formula & symmetry & system & lab value & method & remark & result \\
\hline
Sn4Ge3Si3 & Imm2 & - & - & PET-OMAD-S (machine-learned potential) & - & compression modulus 57 GPa \\
NbMo2TiO8 & C2/m & - & - & DFT-r2SCAN & not the ground state & net magnetic moment μ 0.36 μB/atom \\
Al2PSb & R3m & at 2 GPa & - & DFT-PBEsol & - & lattice constant a 4.066 angstrom; c-axis length 20.06 angstrom; density 3.586 g cm⁻³; average nearest-neighbor distance 2.428 angstrom \\
FeB4 & Pnnm & (100) biaxial strain, ε = -0.8% & - & DFT-PBEsol & - & density of electronic states g(E) within roughly 0.2 eV on either side of the Fermi level 0.334 states/eV per atom; E_strained − E_unstrained 1.970 meV atom⁻¹; average of the two in-plane principal stresses (tension taken as positive) -5.313 GPa \\
CrZrO5 & Pm & - & - & DFT-PBEsol & - & E_form -2.25 eV/atom \\
ReYSi & P4/nmm & - & - & DFT-PBEsol & - & density of electronic states g(E) within roughly 0.2 eV on either side of the Fermi level 0.810 states/eV per atom \\
wurtzite AlAs & P63mc & constrained to the GaAs lattice & unstrained AlAs (zinc blende, F-43m): highest zone-centre phonon 363 cm⁻¹ (Raman) & DFT-PBEsol & without LO-TO splitting & highest Γ-point phonon frequency 361 1/cm \\
CoMnZrSc & P4mm & - & - & PET-OMat-S (machine-learned potential) & - & arithmetic mean of the Voigt and Reuss shear moduli 48.33 GPa; Young's modulus E in the Hill approximation 124.6 GPa; elastic stiffness c11 173.3 GPa; elastic stiffness c12 79.75 GPa; elastic stiffness c13 58.72 GPa; elastic stiffness c33 152.2 GPa \\
L12 Pd3Fe & Pm-3m & - & saturation moment per atom 1.09 μB (experimental moment per formula unit) & DFT (LDA) & - & net magnetic moment μ 1.03 μB/atom \\
BaMg2P2 & P-3m1 & +2.4% biaxial strain in the (10-10) plane & - & DFT-PBE & - & theoretical E_g 0.96 eV \\
Al2Ga3InN6 & P-4m2 & - & - & HSE06@PBE & - & theoretical E_g 2.49 eV \\
AlScYN3 & P3m1 & - & - & PET-MAD-S 1.6 (machine-learned potential) & - & cell volume per atom 11.4 Å³ per atom \\
CsHg4As3 & P4/mmm & - & - & DFT-r2SCAN & - & density of electronic states g(E) within roughly 0.2 eV on either side of the Fermi level 0.268 states/eV per atom \\
Rh3Re & P63/mmc & - & - & DFT-PBE & - & density 14.52 g cm⁻³; average nearest-neighbor distance 2.679 angstrom; lattice constant a 5.482 angstrom; c-axis length 4.349 angstrom; average nearest-neighbor distance at the 12-coordinate Re site 2.710 angstrom \\
OsMg2H6 & Fm-3m & (111) biaxial strain, ε = +3% & - & HSE06@PBE & - & theoretical minimum direct band gap 4.528 eV \\
Zn3Pt3Ge2 & Pm & - & - & DFT-r2SCAN & doubtful: it relaxed to a cell whose proportions differ from the given one's by over 8% & density of electronic states g(E) within roughly 0.2 eV on either side of the Fermi level 0.304 states/eV per atom \\
CdCl2 & R-3m & uniaxially strained by -1.5% along [1-100] & - & DFT (LDA) & without LO-TO splitting & highest Γ-point phonon frequency 239 1/cm \\
ordered In0.8Ga0.2As & R3m & - & - & DFT-PBE & - & E_form -0.24 eV/atom \\
InGa4P3As2 & Cm & - & - & DFT-PBEsol & - & E_form -0.32 eV/atom \\
PbTaS2 & P63/mmc & - & - & DFT-PBEsol & - & cell volume per atom 21.2 Å³ per atom \\
ordered PbS0.5Se0.5 & P3m1 & - & PbS0.5Se0.5 (alloy, Fm-3m): band gap 0.33 eV (300 K) & DFT (LDA) & - & theoretical E_g 0.85 eV \\
CuMgPI & P4/mmm & - & - & PET-OMat-S (machine-learned potential) & - & arithmetic mean of the Voigt and Reuss shear moduli 14.25 GPa; Young's modulus E in the Hill approximation 39.70 GPa; elastic stiffness c11 85.88 GPa; elastic stiffness c12 84.03 GPa; elastic stiffness c13 29.02 GPa; elastic stiffness c33 105.7 GPa \\
YAlO3 & I4/mcm & - & - & MS2 & - & electron band mass 0.64 m0 \\
AlBNAs & R3m & - & - & PET-MAD-S 1.6 (machine-learned potential) & without LO-TO splitting & highest Γ-point phonon frequency 820 1/cm \\
Y2Hf2O7 & C2/m & - & - & DFT-PBEsol & - & cell volume per atom 16.0 Å³ per atom \\
fcc Ni & - & - & bulk modulus 187.6 GPa (0 K) & DFT-PBE & - & compression modulus 197 GPa \\
MoSeS & C2/m & - & - & PBE+D3(BJ) & - & harmonic average of the effective mass of holes over crystal directions 0.834 m0 \\
HfSeTe & C2/m & -1% uniaxial strain along [010] & - & PBE+D3(BJ) & - & distance from tellurium to the furthest atom in its first coordination sphere 2.886 angstrom; average transverse strain 0.172 % \\
Bi2SbS3 & P-3m1 & - & - & DFT-PBE & doubtful & total DOS at the Fermi energy 0.595 states/eV per atom \\
MoV2NbS6 & R3 & (0001) biaxial strain, ε = +1.5% & - & DFT-PBEsol & - & cell volume per atom 16.3 Å³ per atom \\
Ga2SbCl & R-3m & - & - & DFT-PBE & doubtful: it includes the strain energy of another functional's geometry & E_form -0.18 eV/atom \\
AlBaSiH & P3m1 & +1% (0001) biaxial strain, out-of-plane dimension fixed & - & DFT-PBE & doubtful & average high-frequency dielectric constant 14.39; static refractive index n(0) averaged over directions 3.793 \\